Calculated properties

Compound  Symmetry  System  Method  Volume [Å³ per atom]  experimental value
CuCs3O3  P-1  -  r2SCAN  22.8  -
Pd3NiLi8Si4  P-43m  -  r2SCAN  12.5  -
Cu7Mn2Ho3  R-3m  -  revTPSS  15.3  -
CsY4BiTe4  R-3m  -  r2SCAN  33.7  -
Be2WC2  P63/mmc  no spin  HSE06  8.0  -
Al3Ni2Mn4  I4/mmm  -  r2SCAN  12.9  -
cubic niobium-tin  -  -  r2SCAN  18.6  volume 18.33 Å³/atom (diffraction)
TiScNaO4  Pnma  -  r2SCAN  11.0  -
Re2TaB  I-4  -  r2SCAN  13.2  -
Mo2Si  P6222  -  r2SCAN  14.4  -
hexagonal perovskite Nb4Ba5O15  -  -  HSE06  14.3  volume 14.28 Å³/atom (298 K, diffraction)
HfOS  C2/m  -  r2SCAN+rVV10  15.0  -
BiCo2Ta2KSb2  P3m1  -  r2SCAN  22.9  -
Zr4SrBa3O12  P42/nmc  -  r2SCAN  14.6  -
ZnCd3Te4  P-43m  -  r2SCAN+rVV10  32.9  -
yttrium dibromide  I4/mmm  -  r2SCAN+rVV10  26.6  -
In3ScNa2Te6  I4/mcm  -  r2SCAN+rVV10  31.6  -
TiW3Re2  P-3m1  -  r2SCAN  15.4  -
InTl3Sb2Te2Se4  P2/m  -  r2SCAN  31.8  -
K2CdSiTe4  I-42m  -  r2SCANh  33.6  -
Zr4C3Cl2  P-3m1  -  r2SCAN  16.3  -
AgSe  R-3m  -  r2SCAN+D4  24.8  -
TaAgCs2Te4  P-1  -  r2SCAN+rVV10  39.5  -
brookite TiO2  Pbca  -  HSE06+D3  10.4  volume 10.72 Å³/atom (diffraction)
Ti4AlN5  I4/mmm  -  r2SCAN  9.3  -
BaCa2O3  P-3m1  -  r2SCAN  16.0  -
Pb2LiTeO6  R-3  -  r2SCAN  12.8  -
ZrBiYPbO6  P1  -  r2SCAN+rVV10  15.2  -
Si7P8  C2/m  -  HSE06  26.4  -
LiNi12O13  R-3m  -  r2SCAN  8.9  -
ScSb3O6  P21  -  r2SCAN+rVV10  16.6  -
Pd12P2H5  Pmm2  -  r2SCAN  11.7  -